Calculated properties

| Compound | Symmetry | Case | Functional | Remark | Electron affinity χ [eV] | expt. |
|---|---|---|---|---|---|---|
| (010)-oriented monoclinic Ga₃NPSb surface | #8 | 5.6 Å slab | PBEsol | - | 4.61 | - |
| (112̄0)-oriented hexagonal Y₂AsSb surface | #194 | 4.2 Å slab | HSEsol | doubtful: this k-mesh is coarse for a metal | 3.97 | - |
| Pt₃VS₂Se₆ | - | Rh replacing Pt (Rh(Pt)) (site 3 of 3) in a sheet, 16.7% Rh substitution | HISS | - | 5.52 | - |
| (010)-oriented monoclinic CdMgTe₂ surface | #12 | 8.4 Å slab | MS-B86bl | - | 4.36 | - |
| (010)-oriented orthorhombic HgCd₃S₄ surface | #31 | 14.3 Å slab | HSEsol | - | 4.59 | - |
| Na2CdSTe | P3m1 | (11-20) surface, 11.4 Å film | N12-SX | - | 2.49 | - |
| CsRb4Br5 | Immm | (010) surface, 10.4 Å film | LDA | - | 1.96 | - |
| (100)-oriented orthorhombic GeSi₃ surface | #59 | 5.8 Å film with H-terminated surfaces | HISS | - | 2.94 | - |
| (100)-oriented monoclinic CuBaBSe₃ surface | #12 | 5.1 Å slab | HSE12s+SOC | - | 2.70 | - |
| (112̄0)-oriented hexagonal AgBaP surface | #194 | 11.1 Å slab | LDA | - | 3.54 | - |
| (112̄0)-oriented trigonal Zn₂HgSe₂Te surface | #156 | 8.4 Å slab | r2SCAN+rVV10 | - | 4.13 | - |
| (112̄0)-oriented rhombohedral YLaGeSe surface | #160 | 4.2 Å slab | r2SCAN | - | 2.92 | - |
| Cd2SnO4 | Pbam | (110) surface, 9.7 Å film | r2SCAN | - | 4.82 | - |
| (101̄0)-oriented trigonal InGeO₃ surface | #162 | 4.6 Å slab | r2SCAN | - | 4.10 | - |
| (010)-oriented monoclinic potassium manganese chloride surface | #11 | 7.8 Å slab | HISS | not the ground state | 1.78 | - |
| (010)-oriented orthorhombic GaIn₂P₂Sb surface | #44 | 12.5 Å slab | mBEEF | - | 3.93 | - |
| rhombohedral NiPt₃O₈ | #166 | ultrathin sheet, 2L | vdW-DF2 | - | 6.94 | - |
| (101̄0)-oriented hexagonal strontium telluride surface | #194 | 11.9 Å slab | vdW-DF2 | - | 3.19 | SrTe (Fm-3m): electron affinity = 2.4 eV (temperature dependence of conductivity and thermionic emission) |
| (101̄0)-oriented rhombohedral HgCdS₂ surface | #166 | 5.9 Å slab | PBEsol | - | 4.14 | - |
| K2PtH4 | P42/mnm | (100) surface, 13.9 Å film | MS2 | - | 1.57 | - |
| Cd2OSe | Cmc21 | (110) surface, 10.8 Å film | N12 | doubtful: the cells may differ in a second way, such as a distortion that only some of them made, so their differences needn't come from the stated change | 4.53 | - |
| orthorhombic SiP2 | Pnma | sheet, 3 layers | r2SCAN+D3(BJ) | - | 4.22 | - |
| monoclinic Pt₄ZrS₅Se₅ | #8 | ultrathin sheet, 2L | HSE06+D3(BJ) | doubtful | 4.77 | - |
| (110)-oriented monoclinic TiGeO₄ surface | #12 | 10.5 Å slab | r2SCAN+D3(BJ) | - | 4.72 | - |